Calculations on rhombohedral InAlPBi (R3m) (-1.5% biaxial strain in the (0001) plane) with LDA yield a strain-induced change in total energy of 4.928 meV atom⁻¹ and an average in-plane stress (tensile positive) of -1.947 GPa.

With PET-OMAD-S (machine-learned potential), we obtain for beta-MoSi₂ (P6₂22) (+2.4% uniaxial strain along [1-100]) a strain-induced change in total energy of 7.403 meV atom⁻¹ and a stress along the uniaxial loading direction (positive for tension) of 7.245 GPa.

With HSE06, we obtain for a 2D sheet of MnFeBr₄ (+4% uniaxial strain in its plane, at right angles to a shortest lattice vector) a largest local spin magnetic moment μ_spin of 4.523 μB.

With GLLB-SC, we obtain for In2Ge2O7 (Fd-3m) (+2.4% biaxial strain in the (001) plane) a computed lowest direct band-gap energy E_dir of 2.710 eV. As measured, unstrained In2Ge2O7 (C2/m) has a band gap of 4.43 eV.

Calculations on monoclinic ordered Sn₀.₃₁₂₅Ge₀.₀₆₂₅Si₀.₆₂₅ (P2) (-1% biaxial strain in the (100) plane) with r2SCAN yield a strain-induced change in total energy of 2.110 meV atom⁻¹ and an average in-plane stress (tensile positive) of -1.356 GPa.

Calculations on layered LiCoO2 (R-3m) (+4.5% uniaxial strain along [0001]) with revPBE yield a computed band gap E_g of 1.02 eV.

With PBEsol, we obtain for cubic Li₃OCl (Pm3̄m) (+2.25% biaxial strain in the (111) plane) a frequency of the lowest Γ-point optical mode (negative values denote imaginary frequencies) of 126.4 cm-1 and a mean electronic dielectric constant ε_∞ of 3.215.

Calculations on monoclinic NiPS₃ (C2/m) (-0.75% biaxial strain in the (001) plane) with r2SCAN0 yield a computed lowest direct band-gap energy E_dir of 4.257 eV and a largest local spin magnetic moment μ_spin of 1.632 μB. Experimentally, unstrained NiPS3 (monoclinic layered honeycomb, C2/m) has an ordered moment of 1.05 μB (for Ni, quoted from earlier experiment). Experimentally, unstrained NiPS3 (monoclinic, C2/m) has an optical gap of 1.6 eV.

Calculations on GaY2BN4 (Pm) with PBEsol yield a volume of 11.7 Å³ per atom.

Calculations on orthorhombic TaTiSi₂ (Cmmm) with MACE-MPA-0 (machine-learned potential) yield a formation energy per atom of -0.38 eV per atom.

Calculations on trigonal Cd₄Hg₂SSe₅ (P3m1) (-1% uniaxial strain along [0001]) with r2SCAN yield a computed lowest direct band-gap energy E_dir of 0.279 eV.

Calculations on mitrofanovite Pt₃Te₄ (R3̄m) with rev-vdW-DF2 yield a density of states within about 0.2 eV of the Fermi energy of 0.334 states/eV per atom.